Crystal & Space group & System & Functional & Remark & Result & measured \\
\hline
Li2CrSe2 & P-4m2 & - & SevenNet-0 (machine-learned potential) & - & formation energy per atom -0.8 eV per atom & - \\
ZrW2TiSi4 & Pm & -0.75% biaxial strain in the (001) plane & r²SCAN & - & D(E) averaged from about 0.2 eV below to about 0.2 eV above E_F 0.614 states/eV per atom & - \\
hexagonal CdS & - & - & GGA-PBE & doubtful & average high-frequency dielectric constant 6.114; orientationally averaged refractive index in the long-wavelength limit 2.473 & electronic permittivity = 5.23, refractive index = 2.506 (greenockite, at 589 nm, anisotropic crystal) \\
Na4MgTe2Cl2 & I4/mmm & -0.75% uniaxial strain along [110] & GGA-PBE & - & lowest zone-center optical phonon frequency (negative if imaginary) -27.04 1/cm; average high-frequency dielectric constant 4.579 & - \\
IrCoNiSi6 & I4mm & - & SCAN & - & calculated electronic band gap 0.0 eV & - \\
GaBNP & P-6m2 & +0.5% biaxial strain in the (0001) plane & r²SCAN+rVV10 & - & CBM effective mass 0.25 mₑ & - \\
TiVO4 & I-4m2 & - & PBEsol+U & - & D(E) averaged from about 0.2 eV below to about 0.2 eV above E_F 0.521 states/eV per atom; spin polarization ratio near the Fermi energy 100 %; maximum spin magnetic moment on a single atom 1.109 Bohr magnetons & - \\
BSbO4 & I41/amd & - & r²SCAN & - & lowest zone-center optical phonon frequency (negative if imaginary) 152.6 1/cm; average high-frequency dielectric constant 4.153; orientationally averaged refractive index in the long-wavelength limit 2.038; refractive index difference n_e − n_o -0.023 & - \\
PbGeAs2 & R3m & - & PET-OMAD-S (machine-learned potential) & doubtful: it includes the strain energy of another functional's geometry & formation energy per atom 0.1 eV per atom & - \\
SnCdS2 & P4mm & at 2 GPa & GGA-PBE & doubtful & D(E) averaged from about 0.4 eV below to about 0.4 eV above E_F 0.163 states/eV per atom & - \\
In2BAl2As5 & R3m & - & LDA & doubtful: it includes the strain energy of another functional's geometry & formation energy per atom -0.1 eV per atom & - \\
GaB5N4P2 & Amm2 & at 0.5 GPa & PBE+D3(BJ) & - & lattice parameter along the a axis 6.625 angstrom; lattice parameter b 2.823 angstrom; lattice parameter c 15.15 angstrom; density 2.834 g/cm3; mean NN distance 1.560 angstrom; d_min(N–first shell) 1.385 angstrom & - \\
Si3Ge5 & Pmm2 & - & r²SCAN & without LO-TO splitting & top zone-centre optical mode 469 1/cm & - \\
cubic K3Sb & - & on the lattice of K3Bi & LDA & without LO-TO splitting & top zone-centre optical mode 115 1/cm & - \\
BiRuO3 & R3c & - & PET-OMat-S (machine-learned potential) & - & lowest zone-center optical phonon frequency (negative if imaginary) 80.76 1/cm & - \\
NiGa2S4 & C2/m & +1% uniaxial strain along [010] & LDA & - & maximum spin magnetic moment on a single atom 0.832 Bohr magnetons & - \\
Cu2Al3 & P-3m1 & - & MACE-MPA-0 (machine-learned potential) & - & formation energy per atom -0.2 eV per atom & - \\
Ca2YTaF12 & C222 & - & PET-MAD-S 1.6 (machine-learned potential) & - & lowest zone-center optical phonon frequency (negative if imaginary) -41.90 1/cm & - \\
SnGeSSe & Pmc21 & - & LDA & doubtful & CBM effective mass 0.18 mₑ & - \\
C11b Cr2Al & - & +2% uniaxial strain along [110] & GGA-PBEsol & - & D(E) averaged from about 0.2 eV below to about 0.2 eV above E_F 0.845 states/eV per atom; mean Fermi speed 2.714 10⁵ m/s; strain energy E_s 4.750 meV atom⁻¹; uniaxial stress σ (positive in tension) 6.264 GPa & - \\
willemite-II Si3N4 & - & +2.4% uniaxial strain along [111], other dimensions held & HSE06@PBE & - & calculated electronic band gap 5.3 eV & unstrained Si3N4 (amorphous): band gap = 5.0 eV (298 K) \\
RbI & P63/mmc & at 1 GPa, started as P63/mmc & B3LYP & - & calculated electronic band gap 5.2 eV & RbI (Fm-3m) at ambient pressure: optical gap = 5.7 eV (lowest absorption peak) \\
CuPt-type InAlP2 & - & - & GW (G0W0@PBEsol) & - & calculated lowest direct band-gap energy E_dir 2.336 eV & Al0.5In0.5P (alloy, F-43m): smallest direct gap = 2.69 eV (film, 5 K) \\
InB2As3 & P-3m1 & - & LDA & - & mean atomic volume 17 Å³ per atom & - \\
PtIrNi2Si2 & P3m1 & - & LDA & - & density 12.19 g/cm3; mean NN distance 2.321 angstrom; lattice parameter along the a axis 3.882 angstrom; lattice parameter c 5.852 angstrom; average distance from the Ir site to its 10 nearest neighbors 2.601 angstrom & - \\
In2NAs & P-4m2 & at 4 GPa & RPBE & - & mean atomic volume 22 Å³ per atom & - \\
PdNiGe2 & Pmn21 & +1% uniaxial strain along [001], other dimensions held & MACE-MPA-0 (machine-learned potential) & - & strain energy E_s 0.726 meV atom⁻¹; uniaxial stress σ (positive in tension) 1.522 GPa & - \\
SrAl2SnO6 & R32 & - & optB88-vdW & - & mean atomic volume 11 Å³ per atom & - \\
NaOH & Pbcm & - & PBEsol+D3 & - & mean atomic volume 9 Å³ per atom & NaOH (P21/m): volume = 10.98 Å³/atom (diffraction) \\
NaMoSe3 & Pm-3m & - & LDA & - & D(E) averaged from about 0.2 eV below to about 0.2 eV above E_F 0.707 states/eV per atom; Voigt–Reuss–Hill shear modulus 23.49 GPa; E_Hill 64.14 GPa; elastic stiffness coefficient c11 129.8 GPa; elastic stiffness coefficient c12 54.30 GPa; elastic stiffness coefficient c44 16.92 GPa & - \\
LiCaSb & P4/nmm & +3% biaxial strain in the (001) plane, other dimensions held & GGA-PBEsol & - & strain energy E_s 11.96 meV atom⁻¹; ⟨σ_∥⟩ (tension positive) 2.603 GPa & - \\
MoAl2 & I4/mmm & - & PET-MAD-S 1.6 (machine-learned potential) & - & elastic stiffness coefficient c11 119.1 GPa; elastic stiffness coefficient c12 191.1 GPa; elastic stiffness coefficient c13 115.0 GPa; elastic stiffness coefficient c33 205.3 GPa; elastic stiffness coefficient c44 127.4 GPa & - \\